Calculated properties

compound	space group	system	theory	remark	result	measured
alpha-PtBi2	-	c > b > a	r2SCAN meta-GGA	without dispersion, so weakly bound layers or chains may lie too far apart	lattice constant a 6.797 Å; lattice constant b 6.873 Å; lattice constant c 13.507 Å	-
polar orthorhombic (Pca21) Hf0.5Zr0.5O2 with Gd on 6.25% of the cation sites, Ga on 6.25% of the cation sites and compensating vacancies on 3.12% of the O sites	-	stress-free, one quasi-random Hf14Zr14Gd2Ga2O62 cell	HSE06 hybrid DFT	not checked against measurements	lattice constant a 5.253 Å; lattice constant b 5.073 Å; lattice constant c 5.088 Å	-
TiO2 with a rutile-type crystal structure	-	pseudomorphic (111) layer on MoO2, SG C2/c, ideal rutile axes a ≤ b	DFT (PBEsol)	not checked against measurements	lattice constant a 4.722 Å; lattice constant b 4.722 Å; lattice constant c 2.919 Å; volume per formula unit 32.49 Å³; largest deviation of a cell angle from 90° 3.0 degrees	-
B2 LuAu	Pm-3m	-	r2SCAN meta-GGA	-	lattice constant a 3.503 Å	a = 3.495 Å (diffraction)
layered hexagonal (held flat) GaN with Sr on 8.33% of the cation sites and Sn on 8.33% of the cation sites	-	stress-free, one quasi-random Ga40Sr4Sn4N48 cell	DFT-LDA	not checked against measurements	lattice constant a 3.394 Å; lattice constant c 4.697 Å	-
rock-salt Ga0.75Sc0.25N doped with 50 at.% Al (cation basis)	-	relaxed lattice parameters and positions (zero stress), one Al24Sc12Ga12N48 SQS, no configurational averaging	DFT (PBEsol)	-	lattice constant a 4.213 Å	-
perovskite SrTiO3 with 2 substitutional Ta_Ti and 1 V_Sr in 8 formula units	-	zero-stress geometry in P2, lowest-energy atomic arrangement found, axes chosen so that apc ≤ bpc ≤ cpc	r2SCAN+rVV10	not checked against measurements	lattice constant a 3.891 Å; lattice constant b 3.897 Å; lattice constant c 3.948 Å; volume per formula unit 59.88 Å³; mean bond angle at the anions that join octahedra 170.1 degrees; largest deviation of a cell angle from 90° 0.1 degrees	-
rock-salt phase of Al0.67Sc0.33N containing 6.25 at.% Ca (cation basis) with a compensating N-site vacancy fraction of 2.08%	-	relaxed lattice parameters and positions (zero stress), one Al29Sc16Ca3N47 SQS, no configurational averaging	DFT-LDA	not checked against measurements	lattice constant a 4.231 Å	-
GaN (wurtzite), Mg content 6.25% and Mo content 2.08% of cation sites	-	relaxed lattice parameters and positions (zero stress), one Ga44Mg3MoN48 SQS, no configurational averaging	DFT (PBEsol)	not checked against measurements	lattice constant a 3.200 Å; lattice constant c 5.195 Å	-
polar o-Hf0.5Zr0.5O2 with 6.25% of the cations replaced by Ce	-	(111) thin film under +3% biaxial strain, one quasirandom Hf15Zr15Ce2O64 supercell	r2SCAN+rVV10	not checked against measurements	lattice constant a 5.340 Å; lattice constant b 5.137 Å; lattice constant c 5.141 Å	-
zinc blende GaN with Ca on 8.33% of the cation sites and Hf on 8.33% of the cation sites	-	stress-free, one quasi-random Ga40Ca4Hf4N48 cell	DFT (PBEsol)	not checked against measurements	lattice constant a 4.591 Å	-
wurtzite AlN with In on 25% of the cation sites	-	stress-free, one quasi-random Al36In12N48 cell	r2SCAN meta-GGA	not checked against measurements	lattice constant a 3.212 Å; lattice constant c 5.168 Å	-
Se-doped wurtzite Zn0.67Mg0.33O (2.08% anion substitution)	-	relaxed lattice parameters and positions (zero stress), one Zn32Mg16O47Se SQS, no configurational averaging	r2SCAN meta-GGA	not checked against measurements	lattice constant a 3.263 Å; lattice constant c 5.196 Å	-
AlN (wurtzite), Mg content 6.25% and Mo content 2.08% of cation sites	-	relaxed lattice parameters and positions (zero stress), one Al44Mg3MoN48 SQS, no configurational averaging	DFT (PBEsol)	not checked against measurements	lattice constant a 3.138 Å; lattice constant c 4.994 Å	-
Be-doped wurtzite GaN with 12.5% cation substitution and compensating N vacancies on 4.17% of N sites	-	relaxed lattice parameters and positions (zero stress), one Ga42Be6N46 SQS, no configurational averaging	DFT-LDA	not checked against measurements	lattice constant a 3.127 Å; lattice constant c 5.095 Å	-
polar orthorhombic ZrO2 (space group Pca2_1) with 12.5% of the cations replaced by In and 12.5% by Ta	-	relaxed lattice parameters and positions (zero stress), one Zr24In4Ta4O64 SQS, no configurational averaging	r2SCAN+rVV10	not checked against measurements	lattice constant a 5.267 Å; lattice constant b 5.041 Å; lattice constant c 5.077 Å	-